compound; symmetry; system; functional; remark; result; observed
NiAs-type magnesium telluride; -; germanium replacing tellurium (GeTe), doped with 2.78% germanium; HSE; -; "net μ_spin per cell 2 Bohr magnetons; maximum spin magnetic moment on a single atom 0.512 Bohr magnetons"; -
titanium palladium germanide (Ti2Pd9Ge); No. 123; neutral germanium on the titanium site (GeTi), 48 atoms per supercell, pure elements as reference; r2SCAN+D3(BJ); -; E_f 1.0 eV; -
Rh (metallic rhodium); -; -; HSE; -; density of states within about 0.4 eV of the Fermi energy 0.977 states/eV per atom; -
Zn2PN3; Cmc21; Sb substituting for P, 12.5% Sb; HSE; -; "cell length a 9.440 angstrom; cell length b 5.493 angstrom; length of lattice vector c 4.986 angstrom; average distance from the dopant site to its 4 nearest neighbors 1.947 angstrom; relative variation of the volume per atom 2.816 %"; -
silver copper phosphide (AgCu5P); No. 123; oxygen replacing phosphorus (OP), sublattice concentration 1/4; r2SCAN+D3(BJ)-ATM; -; density of states within about 0.4 eV of the Fermi energy 0.329 states/eV per atom; -
BaMnFeP2; I-4m2; As substituting for P, 1 in 10; r²SCAN; doubtful; "density of states within about 0.4 eV of the Fermi energy 0.429 states/eV per atom; spin polarization near E_F 62.10 %; net μ_spin per cell 4.91 Bohr magnetons; maximum spin magnetic moment on a single atom 3.648 Bohr magnetons"; -
rhodium tin telluride (RhSnTe); No. 14; (110)-oriented surface, 8.8 Å thick; HISS+SOC; doubtful; calculated E_g^dir 0.500 eV; -
Ti2Mo2S7Te; P3m1; neutral Te-on-S antisite (site 6 of 7), 36-atom cell; rVV10; -; "density of states within about 0.4 eV of the Fermi energy 0.425 states/eV per atom; maximum spin magnetic moment on a single atom 0.000 Bohr magnetons"; -
intermetallic UFe4Al8; No. 12; germanium replacing aluminum (GeAl) (12-fold site), sublattice concentration 1/16; GGA-PBEsol; -; "cell length a 9.902 angstrom; cell length b 8.616 angstrom; length of lattice vector c 4.935 angstrom; average distance from the dopant site to its 12 nearest neighbors 2.706 angstrom; relative variation of the volume per atom -0.175 %"; -
intermetallic Zr4TiZn5; No. 123; (110)-oriented surface, 4.6 Å thick; r²SCAN; -; "average nearest-neighbor distance 2.739 angstrom; vertical distance between the film's topmost and bottommost nuclei 3.144 angstrom; shortest interatomic distance 2.675 angstrom"; -
Nb3Cr; Fm-3m; (110) surface, 11.2 Å film; LDA; doubtful: it includes the strain energy of another functional's geometry; surface energy per unit area 2.6 J m⁻²; -
tetradymite-type Sb2SeTe2; No. 166; bismuth replacing selenium (BiSe), sublattice concentration 1/7; PET-OMat-S (machine-learned potential); doubtful: it includes the strain energy of another functional's geometry; substitution energy 1.6 eV; -
ZrNi4Ga; F-43m; neutral Ga vacancy, 24-atom cell, from the pure elements; SCAN; doubtful: it includes the strain energy of another functional's geometry; E_f 1.9 eV; -
scandium indium aluminum nitride (Sc4InAlN6); No. 156; carbon replacing nitrogen (CN) (site 1 of 6), sublattice concentration 1/24; MACE-MPA-0+D3(BJ) (machine-learned potential); -; substitution energy 3.5 eV; -
hafnium tantalum platinum sulfide (HfTa2Pt2S10); No. 2; chlorine replacing sulfur (ClS) (next to 1 Hf and 2 Ta), sublattice concentration 1/20; HSE06+D3(BJ); doubtful: the cell isn't fully relaxed; substitution energy -0.4 eV; -
intermetallic Fe5Pt; No. 166; (11-20)-oriented surface, 7.7 Å thick; GGA-PBEsol; not the ground state; workfunction 4.3 eV; -
Gd2B3C2; No. 65; (100)-oriented surface, 8.5 Å thick; HSE; doubtful: it includes the strain energy of another functional's geometry; surface energy per unit area 1.7 J m⁻²; -
yttrium scandium telluride (YScTe3); No. 11; (010)-oriented surface, 8.4 Å thick; r²SCAN; -; surface energy per unit area 0.5 J m⁻²; -
intermetallic BaMg8Al4; No. 139; calcium replacing magnesium (CaMg) (10-fold site), sublattice concentration 1/32; MS-PBEl; doubtful: it includes the strain energy of another functional's geometry; substitution energy 0.4 eV; -
intermetallic Pt4AuCu; No. 123; (110)-oriented surface, 7.8 Å thick; r²SCAN; -; workfunction 5.5 eV; -
intermetallic Ca2InGa3Al4; No. 115; neutral gallium-site vacancy (VGa) (4-fold site), simulation box of 40 atoms; HSEsol; -; density of states within about 0.4 eV of the Fermi energy 0.234 states/eV per atom; -
SrHN; Cmcm; -; LDA; -; electron effective mass 0.29 m₀; -
SnGe3Si9C; Cm; -; PET-OMat-S (machine-learned potential); -; average volume per atom 20 Å3/atom; -
tin germanide (Sn3Ge4); No. 1; -; HISS; -; density of states within about 0.4 eV of the Fermi energy 0.032 states/eV per atom; -
HRhS2; No. 31; -; MACE-MPA-0+D3(BJ) (machine-learned potential); -; average volume per atom 16 Å3/atom; -
intermetallic ZrNbW4; No. 216; hafnium replacing zirconium (HfZr), sublattice concentration 1/4; r²SCAN; -; density of states within about 0.4 eV of the Fermi energy 0.518 states/eV per atom; -
strontium bismuth oxide (Sr4Bi2O); No. 107; (100)-oriented surface, 9.9 Å thick; LDA; -; E_vac − E_VBM 2.4 eV; -
Ag2TeS2Se; No. 36; (010)-oriented surface, 8.4 Å thick; MS1; -; calculated E_g^dir 1.704 eV; -
GdScO3 (gadolinium scandate); No. 11; -; r²SCAN; -; average volume per atom 14 Å3/atom; GdScO3 (Pnma): volume 12.47 Å³/atom (diffraction)
intermetallic Pd2CuSn; No. 123; lead replacing tin (PbSn), doped with 12.5% lead; GGA-PBEsol; -; density of states within about 0.4 eV of the Fermi energy 0.412 states/eV per atom; -
RhPtCu4; P4/mmm; (110) surface, 5.7 Å film; r²SCAN; -; "average nearest-neighbor distance 2.490 angstrom; vertical distance between the film's topmost and bottommost nuclei 3.848 angstrom; shortest interatomic distance 2.423 angstrom"; -
yttrium indium sulfide (Y4InS2); No. 11; tin replacing indium (SnIn), sublattice concentration 1/4; HSE; -; density of states within about 0.4 eV of the Fermi energy 0.497 states/eV per atom; -